First-principles data

[HSE06] cubic Nb₃CrC₄ in Pm3̄m, ε_biax = +2% in the (001) plane, all other strains zero: DOS within ~0.2 eV of EF = 0.261 states/eV per atom, degree of spin polarisation around EF = -16.27 %, largest atomic spin magnetic moment = 2.577 μ_B, energy difference ΔE with respect to the unstrained lattice = 19.15 meV per atom, direction-averaged in-plane stress σip (positive for tension) = 13.65 GPa
[HSE06] Sr2Al2O5 in C2/m: cell volume per atom = 13 Å³ per atom
[GW (G0W0 from r2SCAN)] HgCd2Te3 in Pmn21: theoretical band gap Eg = 0.8 eV
[PBEsol] hexagonal Rb₂Ga₂SiGe in P6̄m2, (0001) in-plane biaxial strain of +2% (remark: doubtful: the gap is so narrow that the bands may be crossed or inverted): theoretical band gap Eg = 0.0 eV
[r²SCAN] AlB2-type MnB2 in P6/mmm: cell volume per atom = 8 Å³ per atom; vs experiment: volume 7.92 Å³/atom (diffraction)
[PBEsol] tetragonal In₃B₂As₅ in I4̄m2: K0 = 75 GPa
[r²SCAN] half-Heusler TaRhSn: cell parameter a = 6.161 Å, theoretical density = 11.43 g/cm3, mean nearest-neighbor separation = 2.668 Å, smallest first-neighbour distance of rhodium = 2.668 Å, d_max from Rh to its first coordination shell = 2.668 Å
[HSE06] rhombohedral ZnSiN₂ (zinc silicon nitride) in R3m: theoretical Eg^dir = 2.038 eV
[PBEsol] tetragonal KTlH₂Br₄ in I422 (remark: doubtful): effective mass of electrons = 0.40 m_e
[r2SCAN-L] monoclinic Nb₆Pt₃CuNi₂ in C2/m, under 10 GPa: DOS within ~0.4 eV of EF = 0.661 states/eV per atom
[HSE06] Pb3CdSe2Te2 in R-3m: cell volume per atom = 30 Å³ per atom
[PBEsol] WC-type niobium nitride, (101̄0) in-plane biaxial strain of -1% (remark: doubtful): ρ(300 K) = 27 micro-ohm cm; vs experiment: unstrained NbN (phase not stated): resistivity 58 μΩ cm